Computed values

InGa3Al3As7 (space group Cm, no. 8); DFT (PBE) (remark: doubtful: it includes the strain energy of another functional's geometry); formation energy -0.38 eV atom⁻¹
Zr3O (space group R-3c, no. 167), +1.5% uniaxial strain along [0001]; DFT (PBE); energy relative to the unstrained structure 1.983 meV atom⁻¹; axial stress under uniaxial loading (tensile positive) 2.363 GPa
GaAlAs2 (space group C2); DFT (PBE); volume 23.7 Å³ per atom
α-NaFeO2-type potassium bismuth sulfide; DFT-LDA; arithmetic mean of the Voigt and Reuss shear moduli 27.31 GPa; Young's modulus E in the Hill approximation 69.16 GPa; elastic tensor component C11 90.05 GPa; elastic tensor component C12 26.82 GPa; elastic tensor component C13 34.38 GPa
InGa2AlAs4 (space group Cm), -1.5% uniaxial strain along [001]; DFT-LDA; harmonic average of the effective mass of holes over crystal directions 0.094 m0; energy relative to the unstrained structure 1.778 meV atom⁻¹; axial stress under uniaxial loading (tensile positive) -1.556 GPa
SnZnO2 (space group Pm, no. 6); HSE06 hybrid DFT; theoretical bandgap 0.78 eV
calcium trisulfide (CaS3) (space group Pmm2, no. 25); DFT (PBEsol) (remark: doubtful: the k-mesh, or the interpolation on it, may be too coarse); unit-cell parameter a 4.177 Å; lattice parameter b 5.142 Å; unit-cell edge length c 3.886 Å; volumetric mass density 2.711 g/cm3; average distance from each atom to its closest neighbor 2.469 Å; shortest Ca–neighbor distance in the first coordination shell 2.798 Å
cubic cadmium selenide (space group F-43m, no. 216); GW (G0W0 from PBE); theoretical bandgap 1.26 eV [measured: band gap 1.7 eV (sphalerite, 300 K, direct)]
wurtzite AlAs (space group P63mc), +1.5% uniaxial strain along [1-100], other dimensions held; DFT-LDA; energy relative to the unstrained structure 1.967 meV atom⁻¹; axial stress under uniaxial loading (tensile positive) 1.954 GPa
GeSi7 (space group P-43m); DFT-LDA; B_0 94 GPa
Sn3Si5 (space group Pmm2); DFT (PBE); volume 25.8 Å³ per atom
platinum diantimonide (PtSb2) (space group Pa-3, no. 205), on the lattice of AuSb2; r2SCAN meta-GGA (remark: doubtful); average DOS within approximately ±0.4 eV of the Fermi level 0.188 states/eV per atom
RhCo (space group R-3m, no. 166); r2SCAN meta-GGA; average DOS within approximately ±0.2 eV of the Fermi level 1.045 states/eV per atom; mean Fermi velocity ⟨v_F⟩ 4.187 10⁵ m/s; spin polarization around the Fermi energy -63.30 %; largest local spin magnetic moment μ_spin 2.150 Bohr magnetons
ordered ScGa0.5Al0.5O3 (space group P-6m2, no. 187); r2SCAN meta-GGA (remark: doubtful: it includes the strain energy of another functional's geometry); formation energy -3.30 eV atom⁻¹
CoTiO2Br2, sheet, +1% uniaxial strain in its plane, at right angles to a shortest lattice vector; DFT-LDA; average DOS within approximately ±0.2 eV of the Fermi level 0.611 states/eV per atom; spin polarization around the Fermi energy -87.00 %; largest local spin magnetic moment μ_spin 2.386 Bohr magnetons
Hf4ZrCN4 (space group R3m); PET-MAD-S 1.6 (machine-learned potential); lowest zone-center optical phonon frequency (negative if imaginary) 75.04 cm^-1
RuIrCo (space group Imm2, no. 44), -2.4% uniaxial strain along [001], other dimensions held; DFT (PBE); theoretical bandgap 0.00 eV
Sc2Ge2S5 (space group P-3m1, no. 164); revPBE (remark: doubtful: it includes the strain energy of another functional's geometry); formation energy -1.05 eV atom⁻¹
ordered Mg0.75Hg0.25O (space group P2/m, no. 10); DFT (PBE); arithmetic mean of the Voigt and Reuss shear moduli 56.77 GPa; Young's modulus E in the Hill approximation 149.3 GPa; Poisson's ratio (Hill) 0.315; longitudinal sound velocity v_l (polycrystalline) 5.788 km s⁻¹; aggregate shear-wave velocity V_S 3.006 km s⁻¹
Ni2WO6 (space group P42/mnm, no. 136); PBE+U; unit-cell parameter a 4.644 Å; unit-cell edge length c 8.957 Å
tetragonal perovskite SRO (space group I4/mcm, no. 140); SevenNet-0 (machine-learned potential); volume 12.5 Å³ per atom [measured: SrRuO3 (Pnma): volume 12.08 Å³/atom (diffraction)]
Cd2SSe (space group P3m1), -3% biaxial strain in the (0001) plane; DFT (PBEsol); energy relative to the unstrained structure 14.12 meV atom⁻¹; average in-plane stress (tensile positive) -2.799 GPa
Y3TaO7 (space group C2221), +2.25% shear strain between [010] and [001]; PET-MAD-S 1.6 (machine-learned potential); energy relative to the unstrained structure 2.079 meV atom⁻¹; tangential stress 2.240 GPa
Ga2AlP3 (space group I-4m2, no. 119), +0.75% biaxial strain in the (001) plane; DFT (PBEsol); volume 20.4 Å³ per atom
ordered MnPS1.5Se1.5 (space group Cm, no. 8), -0.5% biaxial strain in the (001) plane; rev-vdW-DF2; theoretical bandgap 0.69 eV
SnSb (space group P-6m2); DFT (PBEsol); average DOS within approximately ±0.2 eV of the Fermi level 0.534 states/eV per atom
LaGaAl2Sb4 (space group Cm, no. 8); PET-MAD-S 1.6 (machine-learned potential); B_0 43 GPa
19H-SiC (space group P3m1); DFT (PBE); electron effective mass m* 0.40 m0 [measured: SiC (alpha, wurtzite, P63mc): electron mass 0.6 m_e (300 K)]
ordered PbTi0.5Zr0.5O3 (space group P4/mmm, no. 123); DFT-LDA (remark: doubtful); electron effective mass m* 0.71 m0
NiCu7In4 (space group P-3m1, no. 164), at 16 GPa; r2SCAN meta-GGA; average DOS within approximately ±0.4 eV of the Fermi level 0.232 states/eV per atom
Au3In2Ag (space group C2/m); PET-OMat-S (machine-learned potential) (remark: without LO-TO splitting); highest Γ-point phonon frequency 144 cm^-1
PdPtGe2 (space group P4mm), started as Pmm2; DFT (PBEsol); volumetric mass density 11.91 g/cm3; average distance from each atom to its closest neighbor 2.527 Å; unit-cell parameter a 3.498 Å; unit-cell edge length c 5.090 Å; shortest Pt nearest-neighbor distance 2.526 Å